Simulation summary

Al4PAs2Sb (Pm), -2.25% biaxial strain in the (010) plane, other dimensions held by WC → calculated VBM–CBM gap 0.78 eV
TiCrP (P$\bar{6}$2m, hexagonal), under 5 GPa by r2SCAN → density of states within about 0.2 eV of the Fermi energy 0.472 states/eV per atom
HfZr2TiSi4 (Pmm2), at 9 GPa by r2SCAN (remark: doubtful: the cell's symmetry or starting geometry may have kept it from a lower structure) → cell length a 3.775 Å, lattice constant b 7.635 Å, unit cell dimension c 4.410 Å, mass density 6.808 g/cc, mean nearest-neighbor separation 2.671 Å, shortest Hf nearest-neighbour distance 2.722 Å
TiSi (Cmmm, orthorhombic), under biaxial strain of +3% in the (001) plane by LAK → density of states within about 0.2 eV of the Fermi energy 0.558 states/eV per atom, average in-plane stress (tensile positive) 5.997 GPa
PbSn$_{4}$S$_{5}$ (I4/mmm, tetragonal), under biaxial strain of -0.75% in the (001) plane by r2SCAN → volume per atom 24.5 Å^3/atom
AuAg$_{2}$Sn (P$\bar{6}$m2, hexagonal) by PW91 → density of states within about 0.2 eV of the Fermi energy 0.415 states/eV per atom, average Fermi velocity 9.748 10⁵ m/s
Fe$_{2}$PtNi (Cmmm, orthorhombic), under biaxial strain of -3% in the (010) plane by PBEsol → density of states within about 0.2 eV of the Fermi energy 0.688 states/eV per atom, spin polarization near the Fermi level -27.45 %, maximum spin magnetic moment on a single atom 2.612 Bohr magnetons, E$_{strained}$ − E$_{unstrained}$ 28.45 meV/atom, average in-plane stress (tensile positive) -12.64 GPa
Ti2NbN3 (C2/m) by r2SCAN → volume per atom 9.9 Å^3/atom
CaMgNF (I-4m2) by PBE+rVV10L → electron effective mass 0.25 m_0
MgZn$_{7}$O$_{8}$ (Pm, monoclinic) by SCAN (remark: doubtful: it includes the strain energy of another functional's geometry) → enthalpy of formation -1.82 eV/atom
ZnS (P6$_{3}$/mmc, hexagonal), initial structure: P63/mmc by PBE+D3(BJ) → enthalpy of formation -0.60 eV/atom; vs measured: ZnS (phase not stated): formation enthalpy -48.5 kcal/mol (298 K)
Y2Sc3AlN6 (P3m1) by PBE → calculated VBM–CBM gap 0.00 eV
rock salt BeO by PBEsol → mass density 3.494 g/cc, mean nearest-neighbor separation 1.811 Å, cell length a 3.623 Å, min. NN distance for Be 1.811 Å; vs measured: BeO (alpha, hexagonal, P63mc): density 3 g/cm³
NiAsTe (Immm, orthorhombic) by PBEsol → volume per atom 18.1 Å^3/atom
FePtGe$_{2}$ (P2$_{1}$, monoclinic), under biaxial strain of +1.2% in the (001) plane by PBE → maximum spin magnetic moment on a single atom 1.728 Bohr magnetons, E$_{strained}$ − E$_{unstrained}$ 1.487 meV/atom, average in-plane stress (tensile positive) 1.355 GPa
cubic SrTiO3 (Pm-3m), -3% biaxial strain in the (001) plane by LAK → E$_{strained}$ − E$_{unstrained}$ 29.43 meV/atom, average in-plane stress (tensile positive) -13.75 GPa
HfSiO$_{4}$ (Pmma, orthorhombic) by LDA → volume per atom 22.4 Å^3/atom; vs measured: HfSiO4 (I41/amd): volume 10.73 Å³/atom (diffraction)
ZrNbMo$_{2}$ (P2/m, monoclinic) by SevenNet-l3i5 (machine-learned potential) → volume per atom 17.8 Å^3/atom
GaAl (R$\bar{3}$m, rhombohedral) by PBE+D4 (remark: doubtful: the k-mesh, or the interpolation on it, may be too coarse) → lowest optical phonon frequency at Γ (imaginary shown as negative) 98.16 cm^-1
CuPt-ordered InGaP$_{2}$ by PBEsol → mass density 4.507 g/cc, mean nearest-neighbor separation 2.402 Å, cell length a 3.999 Å, unit cell dimension c 19.68 Å, P-site bond length averaged over the 4 nearest neighbours 2.454 Å
Ti$_{2}$NbTa$_{2}$C$_{5}$ (R3m, rhombohedral), under biaxial strain of +0.5% in the (10$\bar{1}$0) plane by MACE-MPA-0 (machine-learned potential) → E$_{strained}$ − E$_{unstrained}$ 1.063 meV/atom, average in-plane stress (tensile positive) 3.118 GPa
La$_{7}$Ni$_{3}$ (P6$_{3}$mc, hexagonal), shear strain of +4.5% between the [11$\bar{2}$0] and [0001] directions by PBEsol → density of states within about 0.4 eV of the Fermi energy 1.092 states/eV per atom, E$_{strained}$ − E$_{unstrained}$ 2.412 meV/atom, τ$_{shear}$ 0.615 GPa
Ga3Sc2Sb5 (Imm2) by vdW-DF-C09 → hole effective mass m$_{h}$* harmonically averaged over directions 0.927 m_0
wurtzite GaP by GFN1-xTB (tight binding) → Hill-averaged shear modulus G$_{H}$ 37.88 GPa, Young's modulus (Voigt–Reuss–Hill average) 96.05 GPa, second-order elastic constant C$_{11}$ 124.2 GPa, second-order elastic constant C$_{12}$ 48.20 GPa, second-order elastic constant C$_{13}$ 32.27 GPa, second-order elastic constant C$_{33}$ 146.3 GPa; vs measured: GaP (F-43m): shear modulus 56.5 GPa, Young's modulus 140 GPa